Calculations on AgGaTe2 [P3m1] (in the unit cell of InGaTe2) with HSE12s yield a computed bandgap of 0.00 eV. Experimentally, unstrained AgGaTe2 (I-42d) has a band gap of 1.36 eV.
With HSE06 hybrid DFT, we obtain for AuInS2 [R-3m] (uniaxial strain ∥ [0001]: +2%, transverse dimensions constant) a computed Eg^dir of 1.798 eV.
Calculations on BaIrPdO6 [P312] with HSE06 hybrid DFT yield a computed bandgap of 1.52 eV.
Calculations on 1T-TiS2 ([1-100], [11-20] shear strain component = +1.2%) with HSE06+D3(BJ) yield a computed bandgap of 0.32 eV. As measured, unstrained TiS2 (1T, P-3m1) has a band gap of 0.17 eV.